PbGeCS in R3m, no. 160 / rev-vdW-DF2 / theoretical band gap: 0.00 eV
BaC2 in I4/mmm, no. 139, on the lattice of SrC2 / HSE06@PBE / theoretical band gap: 1.75 eV
Y2PtZn in P4/mmm, no. 123, +1% biaxial strain in the (001) plane, other dimensions held / BLYP / theoretical band gap: 0.00 eV
InGaP2 in R3m, no. 160, on the lattice of InGaAs2 / revPBE (remark: doubtful: so small a gap may close between the k-points) / theoretical band gap: 0.03 eV; vs lab value: unstrained InGaP2 (CuPt-ordered, R3m): band gap = 1.8 eV (298 K, spontaneously ordered sample, approximate value)
AgNaS in Pnma, no. 62, on the lattice of AgCuS / PBEsol / theoretical band gap: 0.00 eV
CdZnSi2O6 in C2/c, no. 15 / HSE06@PBE / theoretical band gap: 4.63 eV
CdZnAl4O8 in Cm, +3.38% shear strain between [010] and [100] / WC / theoretical band gap: 1.93 eV
AlBNAs in P-6m2, +1% biaxial strain in the (0001) plane, other dimensions held / HSE06@PBE / theoretical band gap: 1.05 eV
InGaNSb in Pmm2, no. 25 / HSE06 / theoretical band gap: 0.00 eV
Ti2TaNbO8 in Pm, no. 6, +2.4% biaxial strain in the (100) plane, other dimensions held / PBE / theoretical band gap: 0.00 eV
InTe in R3m, +1.2% biaxial strain in the (0001) plane / r2SCAN+D3(BJ) / theoretical band gap: 0.40 eV; vs lab value: unstrained InTe (tetragonal TlSe-type, I4/mcm): band gap = 0.4 eV (77 K, scanning tunnelling spectroscopy)
CuInCl4 in Cmmm, no. 65, at 6 GPa / GW (G0W0@PBE) / theoretical band gap: 1.15 eV
ZnO / HSE06@PBE / theoretical band gap: 2.57 eV; vs lab value: band gap = 3.3 eV (hexagonal)
CoCuSi2 in Pmc21, no. 26, +2.25% biaxial strain in the (001) plane / PBEsol / theoretical band gap: 0.00 eV
ZnIn2P2I2 in R3m, on the lattice of ZnIn2P2Br2 / LDA / theoretical band gap: 0.00 eV
CoCu3Al8 in C2, no. 5, +1.5% biaxial strain in the (001) plane / PBEsol / theoretical band gap: 0.00 eV
cubic LaAlO3 / GW (G0W0@PBE) / theoretical band gap: 4.62 eV; vs lab value: LaAlO3 (perovskite, R-3c): band gap = 5.6 eV
Sn9Ge3O16 in C222, no. 21 / PW91 / theoretical band gap: 1.47 eV
In4AlAs5 in R3m, no. 160 / LDA / theoretical band gap: 0.00 eV
LaYO3 in P3m1, no. 156 / HSEsol / theoretical band gap: 5.50 eV
Pb2HfSnO6 in Pmm2, +1.2% biaxial strain in the (001) plane / HSE06@PBE / theoretical band gap: 3.51 eV
TiO2 in Pnma / PBE0 / theoretical band gap: 5.21 eV; vs lab value: TiO2 (phase not stated): band gap = 3.0 eV (298 K)
3R-MoSe2, -1.5% biaxial strain in the (0001) plane / rev-vdW-DF2 / theoretical band gap: 0.94 eV; vs lab value: MoSe2 (3-layer polytype, R3m): optical gap = 1.4 eV (nanostructure, 2 layers, 4 K, photoluminescence)
TiTa2Si6 in C222, no. 21, -3% uniaxial strain along [010] / PW91 / theoretical band gap: 0.00 eV